DFT results

titanium dioxide(B) [C2/m], uniaxially strained by +1.2% along [010] | PBEsol | conduction-band effective mass 2.13 m_0 [experimental value: unstrained TiO2 (anatase, I41/amd): electron mass = 1 m_e (single crystal)]
BeZnSeTe [P3m1] | HSE06@PBE | theoretical energy gap 2.09 eV
Pb₃S₂Te [Cmcm] | r2SCAN+rVV10 | E_f -0.60 eV atom⁻¹
PbAl₂ZrO₆ [I4̄2m], 15 GPa | PBE+rVV10L | theoretical Eg (direct) 2.651 eV
baddeleyite-type NbNO | MACE-MPA-0 (machine-learned potential) | V/N 11.1 Å³ per atom [experimental value: volume = 10.65 Å³/atom (diffraction)]
Ni3Sn2Sb2 [Cm], +3% biaxial strain in the (001) plane, other dimensions held | MACE-MPA-0 (machine-learned potential) | energy difference ΔE with respect to the unstrained lattice 20.47 meV atom⁻¹ | average in-plane stress (σxx + σyy)/2 (tensile > 0) 5.418 GPa
KTi₂CP [P4mm], -1.5% (110) biaxial strain | PBEsol | lattice parameter along the a axis 4.011 angstrom | lattice constant c 6.513 angstrom | density 2.819 g cm⁻³ | nearest-neighbor distance averaged over all atoms 2.293 angstrom | min. C–1NN distance 2.072 angstrom | first-shell C bond distance (max.) 2.072 angstrom
Hf3Si4C3Ge4 [R3m] | PBEsol | DOS near EF (about ±0.4 eV) 0.412 states/eV per atom
cubic LaCuO₃, initial space group: Pm-3m | r2SCAN | V/N 11.3 Å³ per atom [experimental value: LaCuO3 (P4/mmm): volume = 11.59 Å³/atom (diffraction)]
hexagonal Ge2Sb2Te5 [P-3m1], +5.4% shear strain between [11-20] and [0001] | rev-vdW-DF2 | energy difference ΔE with respect to the unstrained lattice 7.621 meV atom⁻¹ | tangential stress 1.222 GPa
YSc₂GaN₄ [I4/mmm] | PBEsol | Debye temperature derived from elastic moduli 691.7 K
In2GaAlO6 [Cm] | MACE-MPA-0 (machine-learned potential) | V/N 12.0 Å³ per atom